Formula & Space group & Case & Functional & Result & measured \\
\hline
WC-type hafnium monosulfide & - & - & LDA & shear modulus (Hill average) 109.2 GPa; Young's modulus (Hill average) 272.9 GPa; elastic constant C11 271.2 GPa; elastic constant C12 114.0 GPa; elastic constant C13 135.9 GPa; elastic constant C33 339.7 GPa & - \\
fluorite-type copper dialuminide & - & - & PET-MAD-S 1.6 (machine-learned potential) & shear modulus (Hill average) 64.39 GPa; Young's modulus (Hill average) 159.4 GPa; elastic constant C11 168.9 GPa; elastic constant C12 67.63 GPa; elastic constant C44 75.60 GPa; Poisson's ratio (Hill average) 0.238 & CuAl2 (I4/mcm): shear modulus 41.4 GPa (4.2 K, ultrasonic pulse-echo), Poisson's ratio 0.34 (4.2 K, ultrasonic pulse-echo); CuAl2 (body-centred tetragonal, I4/mcm): Young's modulus 105 GPa \\
ScAl4GaN6 & P3m1 & - & PET-OMAD-S (machine-learned potential) & shear modulus (Hill average) 87.12 GPa; Young's modulus (Hill average) 225.4 GPa; elastic constant C11 320.0 GPa; elastic constant C12 126.3 GPa; elastic constant C13 108.2 GPa; elastic constant C33 312.4 GPa & - \\
YAg3B & Pm-3m, cubic & on the lattice of YRh3B & PET-OMat-S (machine-learned potential) & shear modulus (Hill average) 63.26 GPa; Young's modulus (Hill average) 174.3 GPa; elastic constant C11 411.9 GPa; elastic constant C12 150.9 GPa; elastic constant C44 37.15 GPa; Poisson's ratio (Hill average) 0.378 & - \\
Ge2SSe & R-3m, rhombohedral & - & PBEsol & shear modulus (Hill average) 51.43 GPa; Young's modulus (Hill average) 123.6 GPa; elastic constant C11 134.1 GPa; elastic constant C12 28.26 GPa; elastic constant C13 46.05 GPa; elastic constant C33 113.4 GPa & - \\
Li2TaVO6 & R-3, rhombohedral & on the lattice of Li2TaAsO6 & PBE & shear modulus (Hill average) 97.11 GPa; Young's modulus (Hill average) 243.8 GPa; elastic constant C11 291.2 GPa; elastic constant C12 62.93 GPa; elastic constant C13 126.8 GPa & - \\
Cd7HgSe8 & P3m1 & - & PET-OMat-S (machine-learned potential) & shear modulus (Hill average) 15.66 GPa; Young's modulus (Hill average) 42.04 GPa; elastic constant C11 66.71 GPa; elastic constant C12 36.78 GPa; elastic constant C13 29.76 GPa; elastic constant C33 73.78 GPa & - \\
fcc titanium & - & - & PET-MAD-S 1.6 (machine-learned potential) & shear modulus (Hill average) 20.20 GPa; Young's modulus (Hill average) 56.21 GPa; elastic constant C11 94.56 GPa; elastic constant C12 81.69 GPa; elastic constant C44 41.32 GPa & Ti (P63/mmc): Young's modulus 110 GPa (approximate); Ti (α, P63/mmc): shear modulus 45.6 GPa \\
NbWV2Ge8 & Pmmm, orthorhombic & - & PET-OMAD-S (machine-learned potential) & shear modulus (Hill average) 109.2 GPa; Young's modulus (Hill average) 263.1 GPa & - \\
zinc selenide (ZnSe) & P63mc, hexagonal & on the lattice of ZnS & MACE-MPA-0+D3(BJ) (machine-learned potential) & shear modulus (Hill average) 14.01 GPa; Young's modulus (Hill average) 40.48 GPa; elastic constant C11 138.5 GPa; elastic constant C12 122.2 GPa; elastic constant C13 95.94 GPa; elastic constant C33 188.8 GPa & unstrained ZnSe (F-43m): shear modulus 29.1 GPa, Young's modulus 70.3 GPa \\
zirconium germanate (ZrGeO4) & Cmmm, orthorhombic & - & rigid-ion Morse (force field) & shear modulus (Hill average) 135.2 GPa; Young's modulus (Hill average) 348.4 GPa & - \\
SnCdSe2 & R3m & - & PET-OMAD-S (machine-learned potential) & shear modulus (Hill average) 12.66 GPa; Young's modulus (Hill average) 34.35 GPa; Poisson's ratio (Hill average) 0.357; longitudinal speed of sound in a polycrystal 3.163 km/s; transverse speed of sound in a polycrystal 1.492 km/s; elastic Debye temperature 163.8 K & - \\
Y2GaN3 & I4/mmm, tetragonal & - & PET-OMat-S (machine-learned potential) & shear modulus (Hill average) 97.47 GPa; Young's modulus (Hill average) 238.4 GPa; elastic constant C11 274.6 GPa; elastic constant C12 43.88 GPa; elastic constant C13 98.05 GPa; elastic constant C33 265.4 GPa & - \\
B2 IrAl & - & - & AM05 & shear modulus (Hill average) 103.9 GPa; Young's modulus (Hill average) 273.9 GPa; elastic constant C11 335.8 GPa; elastic constant C12 208.5 GPa; elastic constant C44 144.3 GPa & - \\
Mo2Rh2Cu & I4mm, tetragonal & - & SevenNet-0 (machine-learned potential) & shear modulus (Hill average) 46.32 GPa; Young's modulus (Hill average) 129.6 GPa; elastic constant C11 348.6 GPa; elastic constant C12 121.5 GPa; elastic constant C13 181.8 GPa; elastic constant C33 262.2 GPa & - \\
CGeSi14 & P-42m, tetragonal & - & GFN1-xTB (tight binding) & shear modulus (Hill average) 49.43 GPa; Young's modulus (Hill average) 126.2 GPa; elastic constant C11 143.1 GPa; elastic constant C12 70.49 GPa; elastic constant C13 70.57 GPa; elastic constant C33 139.8 GPa & - \\
CsHg4As3 & P4/mmm, tetragonal & - & PET-OMat-S (machine-learned potential) & shear modulus (Hill average) 7.11 GPa; Young's modulus (Hill average) 19.23 GPa; elastic constant C11 36.09 GPa; elastic constant C12 20.08 GPa; elastic constant C13 16.44 GPa; elastic constant C33 23.50 GPa & - \\
tin diselenide (SnSe2) & P63mc, hexagonal & on the lattice of SnS2 & PBE+D3(BJ) & shear modulus (Hill average) 29.62 GPa; Young's modulus (Hill average) 77.45 GPa; elastic constant C11 137.9 GPa; elastic constant C12 57.33 GPa; elastic constant C13 41.09 GPa; elastic constant C33 78.70 GPa & - \\
CdHg4ZnS6 & Cm, monoclinic & - & PBEsol & shear modulus (Hill average) 17.75 GPa; Young's modulus (Hill average) 48.66 GPa; Poisson's ratio (Hill average) 0.370; longitudinal speed of sound in a polycrystal 3.579 km/s; transverse speed of sound in a polycrystal 1.623 km/s; elastic Debye temperature 188.7 K & - \\
SrCaRh3O8 & R3m, rhombohedral & - & MACE-MPA-0 (machine-learned potential) & shear modulus (Hill average) 33.10 GPa; Young's modulus (Hill average) 90.02 GPa; elastic constant C11 175.4 GPa; elastic constant C12 103.7 GPa; elastic constant C13 73.47 GPa; elastic constant C33 132.4 GPa & - \\
Y3Sc2AlN6 & P3m1 & - & PET-OMat-S (machine-learned potential) & shear modulus (Hill average) 106.9 GPa; Young's modulus (Hill average) 265.9 GPa; elastic constant C11 319.3 GPa; elastic constant C12 115.8 GPa; elastic constant C13 79.88 GPa; elastic constant C33 365.7 GPa & - \\
Ti2VTa2C5 & R-3m & - & PET-MAD-S 1.6 (machine-learned potential) & shear modulus (Hill average) 159.2 GPa; Young's modulus (Hill average) 390.3 GPa; elastic constant C11 440.6 GPa; elastic constant C12 118.8 GPa; elastic constant C13 156.5 GPa; elastic constant C33 387.0 GPa & - \\
SnSi7 & P-43m & - & SevenNet-l3i5 (machine-learned potential) & shear modulus (Hill average) 39.42 GPa; Young's modulus (Hill average) 100.8 GPa; elastic constant C11 118.2 GPa; elastic constant C12 54.22 GPa; elastic constant C44 45.33 GPa & - \\
LaPb3 & Pm-3m, cubic & on the lattice of LaSn3 & PBEsol & shear modulus (Hill average) 35.83 GPa; Young's modulus (Hill average) 94.16 GPa; elastic constant C11 114.6 GPa; elastic constant C12 69.26 GPa; elastic constant C44 48.70 GPa; Poisson's ratio (Hill average) 0.314 & - \\